Computed values

[SCAN] triclinic Si5Ge7N16 (P1, no. 1), V_N^{×} center (site 16 of 16), 28-atom cell, from the pure elements (remark: doubtful: it includes the strain energy of another functional's geometry): formation enthalpy = 4.1 eV
[DFT (PBE)] C16 CuAl2, (101) facet, 3.8 Å film: work function φ = 4.4 eV
[GFN1-xTB (tight binding)] cubic indium mononitride: longitudinal sound velocity vl (polycrystalline) = 4.391 km s⁻¹, transverse wave speed cT in a polycrystalline solid = 2.233 km s⁻¹, ΘD (elastic) = 287.5 K [lab value: InN (P63mc): Debye temperature 660 K (calorimetric, fit over narrow temperature range, heat capacity Debye fit)]
[Stillinger-Weber (force field)] Zn2STe (R3m): cell volume per atom = 24 Å^3/atom
[r2SCAN meta-GGA] orthorhombic Al8AgCuNi6 (Cmmm, no. 65) (remark: doubtful: it includes the strain energy of another functional's geometry): alloy formation enthalpy from the Cmmm parent compounds Ni3AgAl4 and Ni3CuAl4 = 7.789 meV atom⁻¹
[DFT (PBE)] tetragonal PdAgNaH4 (I-4m2, no. 119): cell volume per atom = 12 Å^3/atom
[HSE06 hybrid DFT] Mo2SeSTe2, sheet (remark: doubtful): EA = 3.3 eV
[DFT (PBE)] hexagonal NbZrN2 (P-6m2, no. 187), (11-20) facet, 4.6 Å film: mean NN distance = 2.045 Å, separation of the film's two opposite outermost atomic planes = 3.008 Å, shortest nearest-neighbor distance = 1.980 Å
[rev-vdW-DF2] alpha-germanium(II) selenide (Pnma, no. 62), isolated sheet, 3 layers: mean NN distance = 2.566 Å, thickness between the outermost atoms = 13.68 Å, mean interlayer spacing ⟨d⟩ = 5.543 Å
[PBE0] Ga6AsP3N2 (P1) (remark: doubtful: it includes the strain energy of another functional's geometry): alloy formation enthalpy from the Cmc21 parent compounds Ga3P2N and Ga3As2N = 2.897 meV atom⁻¹
[HSE06@PBE] orthorhombic Na2CsBO3 (Pmmn, no. 59), (100) facet, 8.8 Å film: calculated smallest valence-to-conduction band gap at the same k-point = 3.417 eV
[r2SCAN meta-GGA] trigonal GeSi4C4Sn (P3m1, no. 156), N_C center (site 1 of 4), 1 in 12 (remark: doubtful: it includes the strain energy of another functional's geometry): substitutional energy = 0.4 eV
[DFT-LDA] MoSi2-type AlAu2, (001) facet, 17.4 Å film (remark: doubtful: it includes the strain energy of another functional's geometry): surface energy = 1.7 J/m²
[DFT (PBE)] rhombohedral Cu3InO2 (R-3m, no. 166): DOS near EF (about ±0.4 eV) = 0.080 states/eV per atom
[DFT-LDA] rhombohedral IrAl (R-3m, no. 166), (11-20) facet, 7.0 Å film: mean NN distance = 2.544 Å, separation of the film's two opposite outermost atomic planes = 5.686 Å, shortest nearest-neighbor distance = 2.477 Å
[PBE+D3] PbGe5 (C2/m): cell volume per atom = 27 Å^3/atom
[HSE06@PBE] orthorhombic HgCdS2 (Pmn2_1, no. 31), (110) facet, 14.6 Å film: EA = 4.6 eV
[SevenNet-l3i5 (machine-learned potential)] CuS2 (Pa-3), (001) surface, 11.6 Å film: surface energy = 0.1 J/m²
[GW (G0W0 from PBEsol)] orthorhombic antimony selenide iodide (SbSeI) (Pnma, no. 62): calculated band gap Eg = 1.9 eV [lab value: band gap 1.7 eV (powder, diffuse reflectance)]
[DFT (PBE)] trigonal GeSi11 (P3m1, no. 156), V_Si^{×} center (site 9 of 11), 36-atom cell (remark: doubtful): cell spin magnetic moment = 0.123 Bohr magnetons, maximum atom-resolved spin moment = 0.011 Bohr magnetons
[PET-MAD-S 1.6+D3(BJ) (machine-learned potential)] monoclinic Bi2Sb2Se3S3 (Pm, no. 6): formation enthalpy = -0.4 eV/atom
[r2SCAN+rVV10] rhombohedral Zn2AsBr (R3m, no. 160): cell volume per atom = 25 Å^3/atom
[r2SCAN meta-GGA] corundum (aluminum(III) oxide) (remark: doubtful: it includes the strain energy of another functional's geometry): formation enthalpy = -3.4 eV/atom [lab value: formation enthalpy -1675.7 kJ/mol (rhombohedral, 298 K)]
[PBE+D3(BJ)] WMoS3Se (Cm), sheet, 2 layers (remark: doubtful): ionization potential = 4.8 eV
[DFT (PBE)] gallium sesquioxide (Ga2O3), (0001)-cut slab, about 9 Å thick, with Y for the outermost Ga: ionization potential = 2.5 eV
[r2SCAN meta-GGA] cubic Cu2Ni (Fm-3m, no. 225), (110) facet, 5.6 Å film: mean NN distance = 2.308 Å, separation of the film's two opposite outermost atomic planes = 3.998 Å, shortest nearest-neighbor distance = 2.284 Å
[r2SCAN meta-GGA] orthorhombic W2Al (Fmmm, no. 69), (001) facet, 6.5 Å film (remark: doubtful: it includes the strain energy of another functional's geometry): surface energy = 4.0 J/m²
[DFT (PBE)] WS2, P substituting for S in a sheet, 1 in 24 (remark: doubtful): cell spin magnetic moment = 0.308 Bohr magnetons, maximum atom-resolved spin moment = 0.020 Bohr magnetons
[DFT (PBEsol)] orthorhombic plumbous chloride, V_Cl^{×} center (4-fold site), 24-atom cell, Cl-rich: formation enthalpy = 3.1 eV
[DFT (PBEsol)] Cd2Zn2S3Se (P3m1), neutral Se vacancy (next to 4 Cd), 48-atom cell, from the pure elements: formation enthalpy = 1.8 eV
[HSE06@PBE] trigonal GaInS2 (P3m1, no. 156), isolated sheet, 2 layers: calculated smallest valence-to-conduction band gap at the same k-point = 2.337 eV
[DFT (PBEsol)] monoclinic Bi2AgS3Br (P2_1/m, no. 11), (010) facet, 8.0 Å film: EA = 4.3 eV